{"formula": "BrClCu2", "sg": "No. 156", "case": "+1.6% (0001) biaxial strain", "xc": "GFN1-xTB (tight binding)", "electron effective mass [mₑ]": 0.39}
{"formula": "GeWO5", "sg": "Pmc21", "case": "on the lattice of SnWO5", "xc": "DFT-PBEsol", "average nearest-neighbour interatomic distance [angstrom]": 1.873, "⟨d⟩ from the Ge site to its 6 NNs [angstrom]": 2.036}
{"formula": "HfCoPdSi2", "sg": "I-4m2", "xc": "MACE-MPA-0 (machine-learned potential)", "arithmetic mean of the Voigt and Reuss shear moduli [GPa]": 70.69, "Young's modulus (Voigt–Reuss–Hill average) [GPa]": 188.4, "c11 [GPa]": 239.4, "c12 [GPa]": 138.5, "c13 [GPa]": 156.8, "c33 [GPa]": 332.5}
{"formula": "NZr", "sg": "No. 194", "case": "at the lattice parameters of NbN", "xc": "DFT-PBE", "average nearest-neighbour interatomic distance [angstrom]": 2.213, "⟨d⟩ from the Zr site to its 6 NNs [angstrom]": 2.213}
{"formula": "Cr2ZrTiN4", "sg": "Pmm2", "case": "+1.5% uniaxial strain along [010]", "xc": "DFT-PBE", "N(E) within ~0.2 eV of EF [states/eV per atom]": 0.275, "degree of spin polarisation around EF [%]": -43.40, "largest local magnetic moment (spin contribution) [μB]": 2.403}
{"formula": "Al3CoCu2", "sg": "No. 42", "xc": "LDA (VWN)", "N(E) within ~0.2 eV of EF [states/eV per atom]": 0.503}
{"formula": "tolbachite (Cl2Cu)", "xc": "vdW-DF2", "remark": "doubtful", "volume per atom [Å³/atom]": 23.5, "measured": "volume 21.92 Å³/atom (diffraction)"}
{"formula": "BaHgGeSe4", "sg": "Ama2", "case": "+5.4% shear strain between [001] and [010]", "xc": "PET-MAD-S 1.6 (machine-learned potential)", "strain energy per atom [meV atom⁻¹]": 5.648, "shear stress [GPa]": 1.058}
{"formula": "O5Ta2", "sg": "No. 59", "case": "-1% (010) biaxial strain", "xc": "MACE-MPA-0+D3(BJ) (machine-learned potential)", "volume per atom [Å³/atom]": 13.9, "measured": "unstrained O5Ta2 (Pmmm): volume 12.73 Å³/atom (diffraction)"}
{"formula": "Cu3HfNaSe4", "sg": "No. 215", "xc": "MACE-MPA-0 (machine-learned potential)", "remark": "without LO-TO splitting", "highest Γ-point phonon frequency [cm-1]": 275}
{"formula": "CrB-type CuZr", "case": "+3% (100) biaxial strain", "xc": "PET-OMat-S (machine-learned potential)", "volume per atom [Å³/atom]": 18.0}
{"formula": "Ge5Si", "sg": "No. 44", "case": "-0.5% (001) biaxial strain", "xc": "Tersoff (force field)", "strain energy per atom [meV atom⁻¹]": 0.540, "average in-plane stress (tensile positive) [GPa]": -0.784}